Q: What does DFT (r2SCAN) give for D022 NbPd<sub>3</sub> (-3% biaxial strain in the (110) plane)?
A: The atomic volume is 15 Å3/atom.
When unstrained NbPd3 (I4/mmm) is measured, the volume is 15.01 Å³/atom (diffraction).